Computed values

Formula  Symmetry  Case  Functional  Mean atomic volume [A^3/atom]  lab value
C15 CaPd2  Fd-3m  at 4 GPa  DFT (r2SCAN)  18.2  -
Ag2AuBr3  P-3m1  -  PET-OMat-S (machine-learned potential)  24.7  -
MnBi (manganese bismuth)  P63/mmc, No. 194  under biaxial strain of -1.2% in the (0001) plane  DFT (PBEsol)  21.3  unstrained MnBi (P63/mmc): volume 24.50 Å³/atom (diffraction)
double perovskite ReSr2LiO6  Fm-3m, No. 225  -  DFT (PBEsol)  11.9  -